Task: estimate the r²SCAN result for Cs2RbLuH6 [Amm2].
Answer: atomic volume 21 Å3/atom

Q: What does r²SCANh give for Hf15Ti7IrNbO48 [Cmm2]?
A: The atomic volume is 12 Å3/atom.

Task: estimate the r²SCAN result for Ca2Ge [P-62m].
Answer: atomic volume 28 Å3/atom
Measurements on Ca2Ge (P63mc) find a volume of 31.39 Å³/atom (diffraction).

Task: estimate the r²SCAN result for Pb3Ti8O4 [C2/m].
Answer: atomic volume 15 Å3/atom